First-principles data

When unstrained CSi (R3m) is measured, the volume is 10.33 Å³/atom (diffraction). Within WC, 4H-CSi (+1.2% isotropic strain within the (0001) plane) is found to have a volume of 10.6 Å³ per atom.
ordered CsAuI1.5Cl1.5 (Fmm2) (+2.4% uniaxial deformation along [001]) was studied in PET-OMAD-S+D3(BJ) (machine-learned potential), where its volume equals 32.6 Å³ per atom.